In experiments on unstrained TiPd3 (Pm-3m), the volume is 13.94 Å³/atom (diffraction). MACE-MPA-0 (machine-learned potential) gives TiPd3 [Pmmn] (-1.5% biaxial strain in the (001) plane) a volume of 15.0 Å³ per atom. r2SCAN meta-GGA gives the Nb-Ru-Al compound NbRu5Al4 [No. 123] (under 3 GPa) a volume of 13.7 Å³ per atom.